Calculated properties

According to revPBE+D3(BJ), Cd$_4$CuGaO$_6$ (cadmium copper gallium oxide) (space group P2/m) (remark: doubtful) has a density of states within about 0.4 eV of the Fermi energy of 0.135 states/eV per atom.

At the PBEsol level, ordered Ge$_{0.25}$Si$_{0.75}$O$_2$ (space group P3) (-1.2% biaxial strain in the (0001) plane) shows a lattice parameter a of 5.022 Å, a length of lattice vector c of 8.779 Å, a theoretical density of 2.467 g/cc, a nearest-neighbor distance averaged over all atoms of 1.626 Å, a minimum distance from Ge to its nearest neighbors of 1.719 Å and a d$_{max}$ from Ge to its first coordination shell of 1.737 Å.

At the r²SCAN level, Cd4HfSnO8 (space group P2/m) (at 5 GPa) shows a lattice parameter a of 5.538 Å, a unit-cell parameter b of 3.184 Å, a length of lattice vector c of 9.917 Å, a theoretical density of 8.309 g/cc, a nearest-neighbor distance averaged over all atoms of 2.119 Å and a minimum distance from Cd to its nearest neighbors of 2.236 Å.

According to WC, a two-dimensional structure of CoCl$_2$ (cobalt chloride) has an ionization potential (IP) of 6.2 eV.

At the PBEsol level, BaHfSi3O9 (space group P-6c2) shows an effective mass of electrons of 0.53 mₑ.

At the HSEsol level, CdZnO2 (space group P3m1) (+1.5% biaxial strain in the (0001) plane) shows a theoretical smallest valence-to-conduction band gap at the same k-point of 1.350 eV.

According to PBE, MnCoNi6 (space group P4/mmm) (-1.5% uniaxial strain along [001]) has a lattice parameter a of 3.564 Å, a length of lattice vector c of 7.008 Å, a theoretical density of 8.691 g/cc, a nearest-neighbor distance averaged over all atoms of 2.483 Å, a minimum distance from Mn to its nearest neighbors of 2.520 Å and a d$_{max}$ from Mn to its first coordination shell of 2.528 Å.

At the AM05 level, rutile titanium dioxide (+1% biaxial strain in the (001) plane) (remark: without LO-TO splitting) shows a highest optical phonon frequency at Γ of 771 1/cm. Experiment gives unstrained TiO2 (rutile, P42/mnm) a highest zone-centre phonon of 826 cm⁻¹ (Raman).